Within PBEsol, the (110) surface of CoNiAl2 in P4/mmm (6.0 Å film) is found to have a work function φ of 4.87 eV.
Within AM05, a neutral Bi vacancy (site 3 of 3) in a sheet of Bi3SbS6 (30-atom cell) (remark: doubtful) is found to have a work function φ of 5.19 eV.
Within PBE, the (001) surface of CoFe in Imma (7.9 Å film) is found to have a work function φ of 4.66 eV.
A nanosheet of ZrTe2 in P-3m1 (1 layer) was studied in rSCAN, where its work function φ equals 4.99 eV.
Within LDA, a nanosheet of ZrSnSe2S2 in P2/m (3 layers) (remark: doubtful) is found to have a work function φ of 6.22 eV.
Within PBEsol, the (100) surface of orthorhombic NiGe in Pnma (5.3 Å film) is found to have a work function φ of 4.53 eV.
The (100) surface of NbMo2 in Fmmm (4.8 Å film) was studied in WC, where its work function φ equals 3.23 eV.
Within revPBE, a slab cut parallel to the (0001) plane of Al (about 12 Å thick, with Ge for the outermost Al) is found to have a work function φ of 3.98 eV.
Within LDA, a nanosheet of TaMoSe4 in Cm (1 layer) is found to have a work function φ of 5.71 eV.
The (11-20) surface of BaSi2 in P6/mmm (12.3 Å film) was studied in PBE+D3(BJ), where its work function φ equals 3.09 eV.
Within r2SCAN, the (100) surface of permingeatite (Cu3SbSe4) (5.7 Å film) is found to have a work function φ of 5.21 eV.
The (11-20) surface of NaSnS2 in R-3m (3.8 Å film) was studied in PBE, where its work function φ equals 4.29 eV.
Within PBEsol, the (010) surface of monoclinic NbTe2 in C2/m (3.6 Å film) is found to have a work function φ of 4.96 eV.
The (010) surface of GeC5Si2 in Cm (7.5 Å film) was studied in LDA, where its work function φ equals 5.22 eV.
The (010) surface of NbTiO4 in Cmmm (3.4 Å film) was studied in r2SCAN, where its work function φ equals 5.28 eV.
The (010) surface of ordered TaAs0.5P0.5 in Imm2 (5.1 Å film) was studied in PBE+SOC, where its work function φ equals 4.50 eV.
Within PBEsol, the (11-20) surface of ordered Ta0.5Nb0.5C in P-6m2 (3.7 Å film) is found to have a work function φ of 4.04 eV.
Tin at the antimony position (site 2 of 2) in a sheet of Bi2Sb2SeSTe4 (1 in 4) was studied in PBEsol+D3 (remark: doubtful), where its work function φ equals 5.62 eV.
A nanosheet of Ta2PdSe6 in C2/m (1 layer) was studied in PBE+D3(BJ), where its work function φ equals 5.06 eV.
Within LDA, a nanosheet of MoTe2 in P21/m (1 layer) is found to have a work function φ of 4.66 eV. When MoTe2 (1T' (monoclinic), P21/m) is measured, the work function is 4.5 eV (film, UPS).
A (110) film of InP (about 8 Å thick) was studied in PBEsol, where its work function φ equals 4.80 eV.
Within PBEsol, the (110) surface of Heusler TaRu2Al (4.3 Å film) is found to have a work function φ of 4.77 eV.
The (010) surface of beta-WP2 (11.1 Å film) was studied in LDA, where its work function φ equals 5.10 eV.
The (010) surface of FeCoNi in Imm2 (3.5 Å film) was studied in LDA, where its work function φ equals 5.11 eV.
The (100) surface of HfNi2Si2 in I4/mmm (3.7 Å film) was studied in WC, where its work function φ equals 4.30 eV.
Within r2SCAN+rVV10, a nanosheet of Ge2SbAlS5 in P3m1 (2 layers) (remark: doubtful) is found to have a work function φ of 4.15 eV.
A slab cut parallel to the (0001) plane of VSi2 (about 8 Å thick, with Nb for the outermost V) was studied in PBEsol, where its work function φ equals 3.74 eV.
Within r2SCAN+D3(BJ)-ATM, the (11-20) surface of LuThAl6 in P-6m2 (6.3 Å film) is found to have a work function φ of 3.85 eV.
Within LDA, the (110) surface of VTaC2 in P4/mmm (8.6 Å film) is found to have a work function φ of 4.02 eV.
The (001) surface of ordered Hf0.25Zr0.75O2 in Immm (3.5 Å film) was studied in PBE, where its work function φ equals 5.72 eV.
The (11-20) surface of BiInAsSb in R3m (8.2 Å film) was studied in LDA, where its work function φ equals 4.29 eV.
Within PBE, the (110) surface of B2 FeAl (8.1 Å film) is found to have a work function φ of 4.55 eV.